Calculated properties

1. rhombohedral Li2MgPtSi in R3m: r²SCAN heat of formation -0.46 eV per atom
2. hexagonal BePt3Zr5 in P6_3/mcm: r²SCAN calculated band gap 0.00 eV
3. monoclinic CrF8Tc in C2/c, transition: Néel: r2SCAN linear response Weiss constant θ from linear-response Jij 16 K
4. tetragonal GaInS4Si in I-4: HSE calculated smallest direct gap 2.77 eV
5. orthorhombic B6Ca3Co7Ni2 in Cmmm: r²SCAN D_calc 6.17 g cm⁻³, decomposition energy (negative if stable) 40 meV atom⁻¹, cohesive energy of the solid 5.01 eV per atom, N(EF) 0.42 per eV per atom
6. rhombohedral Br3CaTl in R3c: HSE06 with spin-orbit coupling HSE06+SOC band gap 4.59 eV, valence-band-edge spin splitting calculated with HSE06 133 meV, HSE06 spin-splitting energy ΔE at the CBM 91 meV, Rashba spin-orbit coupling parameter at the bottom of the conduction band in HSE06 0.51 eV Å, fraction of the CBM spin texture along a single axis (HSE06) 80 %, overall proportion of CBM spin polarization along one axis from HSE06 56 %
7. tetragonal Ir6Mn7 in I4/mmm: r²SCAN D_calc 14.37 g cm⁻³, cohesive energy of the solid 5.48 eV per atom, N(EF) 0.473 per eV per atom
8. orthorhombic B2CsO6Ta in Amm2, gap: HSE06, wavelength: 589, thickness: 500: r2SCAN with independent particles and HSE06's gap ion-clamped dielectric constant within the independent-particle approximation (IPA) 3.12
9. triclinic BiO6TaU in P-1: r²SCAN calculated band gap 0.78 eV
10. tetragonal KO3 in I4/mcm: r²SCAN heat of formation -0.67 eV per atom; vs experiment: formation enthalpy = -260 kJ/mol, or -0.673 eV per atom (at 298.16 K)
11. chalcopyrite CuGaS2 in I-42d: GGA-PBE calculated band gap 0.65 eV; vs experiment: band gap = 2.43 eV (chalcopyrite, direct)
12. hexagonal Br6CsRbSc2 in P-6m2: HSE calculated band gap 0.00 eV